Calculated properties

When LaN (Fm-3m) is measured, the volume is 18.30 Å³/atom (diffraction). When NaCl-type lanthanum mononitride is calculated with MACE-MPA-0 (machine-learned potential), the volume is 18.6 Å³ per atom.
When rhombohedral ZnTlScO4 in R3m is calculated with PW91, the volume is 13.6 Å³ per atom.
When trigonal AlBN2 in P3m1 is calculated with RPBE, the volume is 8.4 Å³ per atom.
We ran DFT-PBE on orthorhombic ordered HfSi0.5Ge0.5 in Pmma and found that its volume is 20.5 Å³ per atom.
As measured, unstrained C (Fd-3m) has a volume of 5.67 Å³/atom (313 K, diffraction). When diamond (carbon) (biaxially strained by +1% in the (001) plane) is calculated with PBE+D3(BJ), the volume is 5.7 Å³ per atom.
We ran MACE-MPA-0 (machine-learned potential) on monoclinic SbP4TaO10 in Pc and found that its volume is 15.3 Å³ per atom.
When cubic V3Co in Pm-3n (biaxially strained by +0.8% in the (001) plane) is calculated with SevenNet-0 (machine-learned potential), the volume is 12.6 Å³ per atom.
When MnFePd6 in P4/mmm is calculated with DFT-PBE, the volume is 14.9 Å³ per atom.
When L11 PtCu in R-3m (uniaxial [0001] strain of -1%) is calculated with DFT-PBE, the volume is 14.0 Å³ per atom.
When orthorhombic Ag2CuAl2 in Immm (biaxially strained by +1% in the (001) plane) is calculated with EAM (force field) (remark: doubtful: it relaxed to a cell whose proportions differ from the given one's by over 8%), the volume is 16.1 Å³ per atom.
As measured, AgInS2 (R-3m) has a volume of 19.76 Å³/atom (diffraction). When AgInS2 in P63/mmc is calculated with DFT-PBEsol, the volume is 19.5 Å³ per atom.
We ran DFT-PBE on CrMnV2O8 in C2/m (+1% biaxial strain in the (001) plane) and found that its volume is 12.2 Å³ per atom.
We ran DFT-PBE on orthorhombic Pd2Ni3 in Immm (non-spin-polarized) and found that its volume is 12.7 Å³ per atom.
When tetragonal Ba2RuPbO6 in P4/mmm is calculated with SevenNet-l3i5 (machine-learned potential), the volume is 15.1 Å³ per atom.
When trigonal YLu2F9 in P-3m1 (uniaxial [11-20] strain of +1%) is calculated with DFT-PBEsol (remark: doubtful), the volume is 14.0 Å³ per atom.
When rhombohedral Ge2ZrTiO6 in R3m (uniaxial [0001] strain of -1.2%) is calculated with optB88-vdW, the volume is 13.3 Å³ per atom.
We ran DFT-PBEsol on monoclinic ordered NbAs0.25P0.75 in C2 (biaxially strained by +1.6% in the (001) plane) and found that its volume is 16.3 Å³ per atom.
We ran DFT-PBEsol on LaBiAl2O6 in Imm2 and found that its volume is 10.9 Å³ per atom.
When orthorhombic V3Mn in Cmmm (uniaxial [001] strain of +2.4%) is calculated with DFT-PBE, the volume is 12.7 Å³ per atom.
In the lab, TiO2 (P21/c) shows a volume of 8.68 Å³/atom (diffraction). When baddeleyite-type TiO2 in P21/c is calculated with DFT-PBEsol, the volume is 9.6 Å³ per atom.
When tetragonal Cs2HBr in P4/mmm is calculated with SCAN, the volume is 34.5 Å³ per atom.
In experiments on CsCl (Fm-3m), the volume is 43.24 Å³/atom (diffraction). When rock-salt caesium chloride is calculated with PBEsol+SOC, the volume is 40.8 Å³ per atom.
When trigonal TaSnS4 in P-3m1 is calculated with PBE+D3(BJ), the volume is 20.5 Å³ per atom.
We ran DFT-PBE on Zn4SSe3 in Pm and found that its volume is 22.8 Å³ per atom.
When monoclinic ordered Ga0.6Al0.4P in Cm (uniaxial [100] strain of -3%) is calculated with SevenNet-0 (machine-learned potential), the volume is 20.6 Å³ per atom.
We ran DFT-PBE on monoclinic Cd6SSe2Te3 in C2 and found that its volume is 26.5 Å³ per atom.
In the lab, unstrained MnS2 (Pa-3) shows a volume of 18.76 Å³/atom (diffraction). We ran AM05 on orthorhombic MnS2 (manganese disulphide) in Pnnm (uniaxial [100] strain of +0.75%) and found that its volume is 13.5 Å³ per atom.
When trigonal ordered InSe0.75S0.25 in P3m1 is calculated with r²SCAN+rVV10, the volume is 28.8 Å³ per atom.
When Cd2In3GaO8 in R-3m (-0.8% biaxial strain in the (0001) plane) is calculated with DFT-PBE, the volume is 13.6 Å³ per atom.
We ran PBE+D3(BJ) on monoclinic GaAl2B3N6 in Cm and found that its volume is 8.9 Å³ per atom.
We ran DFT (LDA) on orthorhombic ordered Hf0.25Ti0.75Si2 in C222 (biaxially strained by +2% in the (001) plane) and found that its volume is 14.5 Å³ per atom.
We ran DFT-PBEsol on trigonal In2NP in P-3m1 and found that its volume is 16.4 Å³ per atom.